SnSiGe2 [P-4m2, #115], (100) plane strained biaxially by +1.5% by SevenNet-l3i5 (machine-learned potential) → V/N 25.6 Å^3/atom
cubic SrSnO3 [Pm-3m, #221] by MACE-MPA-0+D3(BJ) (machine-learned potential) → V/N 13.6 Å^3/atom; vs experiment: SrSnO3 (Pnma): volume 13.13 Å³/atom (diffraction)
Ga4TeSe2S [P3m1, #156], ordered P3m1 structure with 0% unlike-atom pairs by PBE+D3(BJ) → V/N 24.9 Å^3/atom
Mo3Ti4N7 [C2/m] by WC → V/N 9.7 Å^3/atom
HfTa5C6 [P-3m1, #164], +2.4% uniaxial strain parallel to [0001] by PET-OMat-S (machine-learned potential) → V/N 11.5 Å^3/atom
Sn2S3Se [P2/m] by PBE+D3(BJ) → V/N 23.2 Å^3/atom
Ti2N [R-3m, #166] by PBEsol → V/N 12.2 Å^3/atom; vs experiment: Ti2N (I41/amd): volume 12.58 Å³/atom (diffraction)
Zr3GeO8 [C2/m, #12] by rigid-ion Morse (force field) → V/N 11.9 Å^3/atom; vs experiment: Zr3GeO8 (I-42m): volume 10.91 Å³/atom (diffraction)
HfZrSe4 [P21/m, #11] by SevenNet-l3i5 (machine-learned potential) → V/N 23.4 Å^3/atom
chalcopyrite CuGaTe2 [I-42d], +0.8% biaxial strain in the (001) plane by PW91 → V/N 28.8 Å^3/atom
HfZr3O8 [P-4m2, #115], (001) plane strained biaxially by -2.4% by PBE → V/N 11.0 Å^3/atom
NbTaC2 [P4/mmm, #123] by PBEsol → V/N 11.0 Å^3/atom
Ga5AlN6 [Cm, #8], (001) plane strained biaxially by +1.5% by PBE → V/N 11.8 Å^3/atom
low-temperature 2H-BaMnO3, -0.5% uniaxial strain parallel to [0001] by PBEsol → V/N 13.6 Å^3/atom; vs experiment: unstrained BaMnO3 (P63cm): volume 13.46 Å³/atom (diffraction)
YScInN3 [Pm, #6] by PBE → V/N 13.2 Å^3/atom
Li3AgCr2F12 [P-3, #147] by PBE+U → V/N 12.2 Å^3/atom
Li2PdH4 [I4/mmm, #139] by r2SCAN → V/N 9.4 Å^3/atom
Al2PBi [P3m1, #156], (11-20) plane strained biaxially by +2.4% by r2SCAN → V/N 26.9 Å^3/atom
W3Co2Ni [P-3m1] by PBE → V/N 13.3 Å^3/atom
Sr2MgGe2O7 melilite by PBEsol → V/N 14.7 Å^3/atom
InGa3S4 [P3m1] by PET-OMat-S+D3(BJ) (machine-learned potential) → V/N 22.5 Å^3/atom
fluorite-type PtGa2 [Fm-3m] by MACE-MPA-0 (machine-learned potential) → V/N 18.1 Å^3/atom; vs experiment: volume 17.21 Å³/atom (diffraction)
GaSc2AlB2N6 [Cm, #8], -1% uniaxial strain parallel to [100] by PBE → V/N 10.5 Å^3/atom
AsAl2BN4 [Pm], +0.75% biaxial strain in the (001) plane by PBE → V/N 9.9 Å^3/atom
anatase-type SnO2 by SevenNet-0 (machine-learned potential) → V/N 14.2 Å^3/atom; vs experiment: SnO2 (P42/mnm): volume 11.91 Å³/atom (diffraction)
NbPtSe2Te2 [P2/m, #10], under an applied pressure of 1 GPa by PBE+D3(BJ) → V/N 23.4 Å^3/atom
YHfC4 [Pmmm, #47], (001) plane strained biaxially by +1% by PET-OMat-S (machine-learned potential) → V/N 10.6 Å^3/atom
MgNi2Ga [Fm-3m, #225] by LDA → V/N 12.1 Å^3/atom
InGaO3 [R32, #155], (0001) plane strained biaxially by -1.2% by PET-OMat-S (machine-learned potential) → V/N 11.5 Å^3/atom; vs experiment: unstrained InGaO3 (P63/mmc): volume 11.42 Å³/atom (diffraction)
TiTa2Nb3N6 [Cm, #8] by PBEsol → V/N 10.3 Å^3/atom
CsKCr4As4 [C2/m], at 3 GPa by PBE → V/N 19.9 Å^3/atom
Ba2Cu2PSb [P-6m2], +3% biaxial strain in the (0001) plane by PBEsol → V/N 26.3 Å^3/atom